First-principles data

With DFT (LDA), we obtain for Rb2CdSe2O6 (R-3m) a lattice constant a of 5.675 Å, a lattice constant c of 19.13 Å, a density of 5.017 g/cm³ and a mean distance to the nearest neighbour of 1.968 Å. As measured, it has a = 5.75, c = 19.669 Å (298 K, diffraction).
Calculations on La2FeAl3 (R-3m, #166) with DFT-PBE yield a density of 5.383 g/cm³, a mean distance to the nearest neighbour of 2.963 Å, a lattice constant a of 5.696 Å, a lattice constant c of 13.65 Å and a mean distance from the La site to its 16 nearest neighbours of 3.353 Å.
Calculations on InAlO3 (R32) (-3.6% biaxial strain in the (10-10) plane) with DFT (LDA) (remark: doubtful) yield a hole mass (harmonic mean over directions) of 1.416 m_e.
Calculations on monoclinic nickel diphosphide (C2/c, #15) with DFT (LDA) (remark: doubtful: it includes the strain energy of another functional's geometry) yield an energy of formation of -0.4 eV per atom. When it is measured, the formation enthalpy is -40 kcal/mol (298 K).
Calculations on ordered Sn0.5Ge0.5Se0.25Te0.75 (Cm, #8) (-2% strain applied along the [001] axis) with HSE06@PBE yield a calculated band gap of 0.5 eV.
With LAK, we obtain for Ti2NbN3 (Immm, #71) a density of states within about 0.2 eV of the Fermi level of 0.403 states/eV per atom.
With DFT (LDA), we obtain for a two-dimensional structure of MoTe2 (molybdenum ditelluride) (uniaxial strain of +6% parallel to the shortest primitive vector, no Poisson relaxation) an energy relative to the unstrained cell of 23.64 meV/atom and a uniaxial stress, positive in tension of 3.831 N/m.
With optB88-vdW, we obtain for PtS (platinum(II) sulfide) (P4_2/mmc, #131) (-2% (001) biaxial strain) (remark: without LO-TO splitting) a top optical phonon of 460 cm⁻¹.
Calculations on Mg3Cd5Te8 (Amm2) (Amm2 order with 38% unlike pairs) with DFT (LDA) yield a volume of 33 Å³ per atom.
Calculations on NiCoRuAl3 (P4mm, #99) with DFT (r2SCAN) yield a density of states within about 0.2 eV of the Fermi level of 0.372 states/eV per atom.
With DFT (LDA), we obtain for LaB6 (Pm-3m) (at 2 GPa) a density of states within about 0.2 eV of the Fermi level of 0.133 states/eV per atom.
Calculations on CaCl2 (Fm-3m) with AM05 yield a volume of 25 Å³ per atom. Experimentally, CaCl2 (Pnnm) has a volume of 28.09 Å³/atom (diffraction).
With hybrid DFT (HSE06), we obtain for AlSb (aluminum antimonide) (+1% strain applied along the [111] axis) a calculated smallest direct gap of 2.249 eV. In experiments on unstrained AlSb (zincblende, F-43m), the smallest direct gap is 2.3 eV (295 K, critical point E0, electroreflectance).
With Stillinger-Weber (force field), we obtain for ordered ZnSe0.25Te0.75 (R3m, #160) a lowest optical phonon at the zone centre (negative if imaginary) of 44.68 cm⁻¹.
Calculations on YSiGeNbS8 (I-4m2, #119) with DFT (r2SCAN) yield a hole mass (harmonic mean over directions) of 1.101 m_e.
Calculations on CaHfNi10 (P6/mmm, #191) with DFT-PBEsol yield a volume of 13 Å³ per atom.
Calculations on NiAlF5 (C2/m) (-0.8% biaxial strain in the (001) plane) with DFT-PBEsol yield a volume of 11 Å³ per atom.
With DFT-PBEsol, we obtain for ordered Sn0.5Ge0.5O2 (P-42_1m, #113) (sheared by +2.25% between the [100] and [001] axes) an energy relative to the unstrained cell of 1.802 meV/atom and a shear stress of 2.365 GPa.
Calculations on cubic potassium hexachlorostannate with DFT-PBE (remark: doubtful: it includes the strain energy of another functional's geometry) yield an energy relative to the P4/mnc structure of 6.15 meV/atom.
Calculations on CrFeSe2 (P-4m2) with rev-vdW-DF2 yield a volume of 19 Å³ per atom.
With DFT-PBEsol, we obtain for GaAl2As3 (I-4m2) (+1% uniaxial strain along [001]) a hole mass (harmonic mean over directions) of 0.176 m_e, an energy relative to the unstrained cell of 0.508 meV/atom and a uniaxial stress, positive in tension of 0.748 GPa.
With PBE0, we obtain for beta-silicon nitride (starting from the P63/m structure) a calculated band gap of 6.5 eV. Measurements on Si3N4 (amorphous) find a band gap of 5.0 eV (stoichiometric).
With PW91, we obtain for Li2MnV3O8 (R3m, #160) (at 8 GPa) (remark: doubtful: the gap is so narrow that the bands may be inverted) a hole mass (harmonic mean over directions) of 1.953 m_e.
With PBE+D3(BJ), we obtain for VPtTe4 (P2/m, #10) (-0.8% strain applied along the [100] axis) a net moment of 0.3 μB per atom.
With DFT (r2SCAN), we obtain for CrVO4-type PVO4 (Cmcm) a lattice constant a of 5.225 Å, a lattice constant b of 7.790 Å, a lattice constant c of 6.341 Å, a density of 3.755 g/cm³, a mean distance to the nearest neighbour of 1.599 Å and a shortest distance from O to its first shell of neighbours of 1.517 Å. Experimentally, it has a = 5.232, b = 7.774, c = 6.285 Å (diffraction, on the paper's own axes).
Calculations on ordered AlP0.5As0.5 (Pmn2_1, #31) with DFT-PBE (remark: doubtful) yield a hole mass (harmonic mean over directions) of 0.455 m_e.
Calculations on FeB-type titanium monosilicide with SevenNet-0 (machine-learned potential) yield a volume of 15 Å³ per atom.
With DFT-PBEsol, we obtain for La2ScAlO6 (P4/mmm) a lattice constant a of 5.482 Å, a lattice constant c of 3.942 Å, a density of 6.248 g/cm³ and a mean distance to the nearest neighbour of 2.065 Å.
With DFT (r2SCAN), we obtain for a two-dimensional structure of HfSnS3Se (remark: doubtful: it includes the strain energy of another functional's geometry) an energy of formation of -1.1 eV per atom.
With DFT-PBE, we obtain for ordered In0.5Ga0.5Se0.25Te0.75 (Fmm2, #42) (+3% strain applied along the [010] axis) a longest distance from Te to its first shell of neighbours of 2.685 Å and a mean transverse strain of -0.587 %.
With DFT (LDA), we obtain for HfPd5 (F-43m) (at 10 GPa) a density of states within about 0.2 eV of the Fermi level of 0.663 states/eV per atom.
Calculations on Ti3Co3GeSi2 (P-62m, #189) (at 6 GPa) with DFT-PBEsol yield a volume of 12 Å³ per atom.